Simulation summary

Compound & Space group & System & Method & Remark & Result & experiment \\
\hline
ZrRu3C & R-3m, rhombohedral & - & DFT (PBEsol) & - & DOS within ~0.4 eV of E_F 0.335 states/eV per atom & - \\
SnTiF6 & C2/c & neutral Sn-on-Ti antisite, 48-atom cell & r2SCAN meta-GGA & - & mean outward displacement of first-shell atoms from the defect site 0.103 Å; displacement d_max of the most displaced host atom 0.206 Å & - \\
HgO & P3_221, trigonal & Au atom occupying a Hg lattice site, 1 in every 12 substituted & r²SCAN+D3(BJ) & - & net spin magnetic moment per cell 1 μ_B; highest spin moment of any atom 0.318 μ_B & - \\
VPt2Pd6 & Fmmm, orthorhombic & (100)-oriented surface, 7.7-Å-thick slab & PET-OMat-S (machine-learned potential) & - & E_surf 1.74 J/m^2 & - \\
ScCuO2 & - & (11-20) slab, ≈10 Å thick, Sc → Al substitution at the outermost Sc sites & optPBE-vdW & - & electron affinity (EA) 3.20 eV & - \\
Bi2Sb2S3Te3 & - & sheet & HSE06 hybrid DFT & - & IP 5.40 eV & - \\
Ru2RhNi2Al5 & P4mm & (110) surface, 4.2 Å film & PET-OMat-S (machine-learned potential) & - & E_surf 1.91 J/m^2 & - \\
Ni2PtF8 & C2/m & (001) surface, 12.5 Å film & LDA+U & not the ground state & net magnetization 0.36 μB per atom & - \\
Cu3AgO4 & Pmmm, orthorhombic & - & SevenNet-l3i5 (machine-learned potential) & - & enthalpy of formation -0.45 eV per atom & - \\
In2AlP3 & Cmc21 & - & MACE-MPA-0 (machine-learned potential) & - & mean atomic volume 24.5 Å^3/atom & - \\
ScHfMo4 & F-43m, cubic & neutral Sc monovacancy, calculated in a cell of 24 atoms & r²SCAN-L & - & DOS within ~0.4 eV of E_F 0.977 states/eV per atom & - \\
sillimanite (Al2SiO5) & Pnma, orthorhombic & vanadium atom occupying a Si lattice site, 1 in every 4 substituted & HISS & doubtful & calculated largest energy gap near the Fermi level 4.357 eV & undoped Al2SiO5 (Pnma): band gap 9.1 eV (single crystal, XPS valence edge plus core-level electron energy loss onset) \\